We ran EAM (force field) on CoNi3Cu4 (P4mm, no. 99) and found that its frequency of the lowest Γ-point optical mode (negative values denote imaginary frequencies) is 134.3 cm⁻¹.
When Ru3Cu2Co7 (P3m1, no. 156) is calculated with DFT-PBEsol, the volume is 11.4 Å³/atom.
When picotpaulite (Fe2TlS3) is calculated with DFT-r2SCAN, the average DOS within approximately ±0.4 eV of the Fermi level is 0.568 states/eV per atom.
When NaSbTe2 (C2/c, no. 15) is calculated with DFT (LDA), the frequency of the lowest Γ-point optical mode (negative values denote imaginary frequencies) is 23.75 cm⁻¹.
When MgVRh2 (Fm-3m, no. 225) is calculated with r2SCAN-L, the volume is 14.2 Å³/atom.
We ran PET-OMat-S (machine-learned potential) on Nb5Ga2C3 (R-3m, no. 166) and found that its bulk modulus K is 186 GPa.
We ran HSE03 on Co2Ag3Ir3 (Amm2, no. 38) (with the lattice vectors of Co2Ag3Cu3) and found that its calculated E_gap is 0.00 eV.
We ran DFT (LDA) on ordered CdSe0.5Te0.5 (R3m, no. 160) and found that its volume is 29.6 Å³/atom.
When ordered In0.25Ga0.75As0.25Sb0.75 (Pmm2, no. 25) (with the lattice vectors of InAl3AsSb3) is calculated with DFT-r2SCAN (remark: doubtful: the gap is so narrow that the bands may be crossed or inverted), the calculated direct gap E_g,dir is 0.035 eV.
When AgC4N3 (Ima2) (-0.8% biaxial strain in the (010) plane) is calculated with r2SCAN+D3(BJ), the cell parameter a is 7.778 angstrom, the b-axis length is 9.679 angstrom, the c-axis lattice parameter is 6.334 angstrom, the density is 2.757 g/cm3, the mean nearest-neighbour distance is 1.311 angstrom and the minimum first-shell distance around Ag is 2.101 angstrom. In experiments on AgC4N3 (Ima2), a = 8.064, b = 9.777, c = 6.279 Å (single crystal, 100 K, single-crystal X-ray diffraction, on the paper's own axes).
We ran DFT-PBEsol on ordered Sr0.25Ca1.75Ni (P1, no. 1) and found that its average DOS within approximately ±0.4 eV of the Fermi level is 0.815 states/eV per atom.
We ran DFT-HSE06 on LaYO3 (R-3, no. 148) (+0.75% biaxial strain parallel to (11-20)) and found that its m_e* is 0.54 m0.
We ran MACE-MPA-0 (machine-learned potential) on Co8Ga (I4/mmm) and found that its bulk modulus K is 180 GPa.
We ran SevenNet-0 (machine-learned potential) on Zn2HfSe4 (I-42m) and found that its bulk modulus K is 28 GPa.
When WCu2Zn (P4/mmm, no. 123) is calculated with PET-OMat-S (machine-learned potential), the isotropic shear modulus μ (Hill approximation) is 67.07 GPa, the VRH Young's modulus is 175.7 GPa, the elastic stiffness c11 is 251.1 GPa, the elastic stiffness c12 is 110.5 GPa, the elastic stiffness c13 is 124.2 GPa and the elastic stiffness c33 is 180.1 GPa.
We ran r2SCAN+rVV10 on ordered Hf0.5Ti0.5Se1.5Te0.5 (Cm, no. 8) and found that its formation energy from the elements is -1.29 eV atom⁻¹.
When BaZrO3 (R-3, no. 148) (with the lattice vectors of SrZrO3) is calculated with PET-OMat-S (machine-learned potential), the elastic stiffness c44 is 37.31 GPa, the Poisson's ratio (Voigt–Reuss–Hill average) is 0.341, the polycrystalline P-wave velocity is 5.770 km s⁻¹, the v_t (polycrystal) is 2.837 km s⁻¹ and the θ_D from the mean sound velocity is 382.0 K. As measured, unstrained BaZrO3 (Pm-3m) has a Poisson's ratio of 0.237 (polycrystal, 96% dense, 298 K) and a Debye temperature of 544 K (from elastic constants, ultrasonic pulse echo).
We ran MACE-MPA-0 (machine-learned potential) on FePtNi14 (Amm2, no. 38) and found that its volume is 11.3 Å³/atom.
When PbCd3S4 (Pm, no. 6) is calculated with DFT-PBEsol, the m_h* (harmonic average over directions) is 0.842 m0 and the median optical transition energy is 4.815 eV.
When ordered Sn1.5Ge0.5N (P6_3/mmc, no. 194) is calculated with DFT-HSE06, the average DOS within approximately ±0.4 eV of the Fermi level is 0.298 states/eV per atom.
When CaMgP2Te3Se3 (P1, no. 1) is calculated with r2SCAN+D3(BJ), the volume is 28.5 Å³/atom.
We ran r2SCAN+rVV10 on HfTaSeTe3 (Pm, no. 6) (+2% biaxial strain parallel to (001)) and found that its average DOS within approximately ±0.2 eV of the Fermi level is 0.455 states/eV per atom, its energy difference ΔE with respect to the unstrained lattice is 7.194 meV per atom and its direction-averaged in-plane stress σ_ip (positive for tension) is 2.006 GPa.
We ran rVV10 on C10H12As2O4 (P-1, no. 2) (remark: doubtful) and found that its m_h* (harmonic average over directions) is 3.800 m0.
We ran DFT-r2SCAN on TaWMo2Co12 (P-6m2, no. 187) (+2% equibiaxial strain in (0001), other strain components zero) and found that its magnetic moment per atom is 0.41 Bohr magnetons per atom.